Calculated properties

crystal; space group; theory; cell volume per atom [Å3/atom]; expt.
LiMgVO4; #74; r2SCAN+U; 10; LiMgVO4 (Cmcm): volume = 10.80 Å³/atom (293 K, diffraction)